First-principles data

MACE-MPA-0 (machine-learned potential) predicts that Ni3Zr3Ge2Si in P-62m has a volume of 15.6 Å³/atom.
r2SCAN meta-GGA predicts that Cu2LiNa2FrP2 in C2/m has a volume of 24.4 Å³/atom.
GGA-PBEsol gives PbSnSi4CGe5 in R3 a volume of 21.3 Å³/atom.
PET-OMat-S (machine-learned potential) predicts that MoP in P6_3/mmc has a volume of 14.5 Å³/atom. In experiments on MoP (P-6m2), the volume is 14.35 Å³/atom (diffraction).
PBEsol+D4 predicts that CSe2 in R-3c (1 GPa) has a volume of 23.5 Å³/atom.
SOGGA predicts that Ca2Rh3Zn in R-3m (-1% uniaxial strain along [0001]) has a volume of 17.1 Å³/atom.
r2SCAN+D3(BJ) predicts that C2I4O2Pt2 in C2/c has a volume of 28.9 Å³/atom.
r2SCAN meta-GGA gives AuAg2K3As2 in C2/m (+2.4% biaxial strain parallel to (001)) a volume of 28.4 Å³/atom.
WC gives ZnSb2 in P-3m1 a volume of 24.1 Å³/atom.
GGA-PBEsol predicts that LiCuIn2Se4 in I-42m has a volume of 24.8 Å³/atom.
HSE06 hybrid DFT gives In3AsS3 in Cm (-1.5% biaxial strain parallel to (010)) a volume of 27.7 Å³/atom.
GGA-PBEsol predicts that Mo8Al in C2/m (remark: doubtful: it relaxed to a cell whose proportions differ from the given one's by over 8%) has a volume of 15.2 Å³/atom.
r2SCAN meta-GGA gives SnAgRhTi in F-43m a volume of 16.7 Å³/atom.
GGA-PBEsol predicts that Zr2TaNbGe2 in Immm (-1.2% biaxial strain in the (001) plane) has a volume of 17.8 Å³/atom.
GGA-PBEsol gives GaAl3AsSb3 in P3m1 a volume of 27.7 Å³/atom.
GGA-PBEsol gives Ni2GaSnAl in P21/m a volume of 14.8 Å³/atom.
r2SCAN-L predicts that PtPd5 in P-62m has a volume of 15.4 Å³/atom.
r2SCAN+rVV10 predicts that ZrNbGaC in P-3m1 (P3m1 order with 0% unlike pairs) has a volume of 15.6 Å³/atom.
GGA-PBEsol predicts that Co2Ta2SiGe in Pm has a volume of 13.9 Å³/atom.
SevenNet-0 (machine-learned potential) gives CuSbF6 in P3m1 a volume of 17.7 Å³/atom.
PET-MAD-S 1.6 (machine-learned potential) gives Cs3PSeS2 in Cc a volume of 35.8 Å³/atom.
GFN1-xTB (tight binding) predicts that Zr3Se2 in I4/mmm (at 3 GPa) has a volume of 22.9 Å³/atom.
rev-vdW-DF2 gives FeCl2 in R-3m a volume of 20.3 Å³/atom. Experiment gives it a volume of 21.91 Å³/atom (diffraction).
GGA-PBEsol predicts that Ru2CaBaO6 in Pmn2_1 (2.5 GPa) has a volume of 11.8 Å³/atom.
r2SCAN meta-GGA predicts that Ir2SrSiGe in I4mm has a volume of 18.5 Å³/atom.
GGA-PBEsol predicts that CoMnSi in I4mm has a volume of 10.6 Å³/atom. As measured, CoMnSi (Pnma) has a volume of 12.27 Å³/atom (diffraction).
r2SCAN meta-GGA gives BiAgPd3Ni3 in Amm2 (spin-restricted) a volume of 14.6 Å³/atom.
HSE06 hybrid DFT predicts that CsRbLi2Cd2Te4 in C222 has a volume of 33.8 Å³/atom.
SevenNet-0 (machine-learned potential) gives GdKTe2 in R-3m (uniaxially strained by +1.5% along [1-100]) a volume of 37.4 Å³/atom. As measured, unstrained GdKTe2 (R-3m) has a volume of 35.66 Å³/atom (diffraction).
HSE06+D3(BJ) predicts that C10H8Br2Cl2N2Pd in P-1 has a volume of 13.8 Å³/atom. Experiment gives it a volume of 14.00 Å³/atom (150 K, diffraction).
r2SCAN meta-GGA gives Ni3In2Te2 in C2/m a volume of 19.4 Å³/atom.
r2SCAN meta-GGA predicts that OsTa5 in Cmmm has a volume of 17.2 Å³/atom.